Computed values

At the DFT-PBEsol level, V4Cr (space group #166) shows a volume of 12.6 Å³/atom.
According to r2SCAN+rVV10, GeSe3 (space group #11) ((001) in-plane biaxial strain of -1.6%) has a lattice constant a of 5.554 Å, a lattice constant b of 3.851 Å, a lattice constant c of 9.399 Å, a density of 5.315 g/cm³, a mean distance to the nearest neighbour of 2.399 Å and a shortest distance from Ge to its first shell of neighbours of 2.597 Å. In the lab, unstrained GeSe3 (amorphous) shows a density of 4.355 g/cm³ (293 K).
At the hybrid DFT (HSE06) level, Cs2BeSi (space group Cmcm) shows a theoretical band gap of 1.13 eV.
At the PET-OMat-S (machine-learned potential) level, V2O5 (space group Pmma) shows a volume of 12.1 Å³/atom. As measured, V2O5 (Pmmn) has a volume of 12.80 Å³/atom (292 K, diffraction).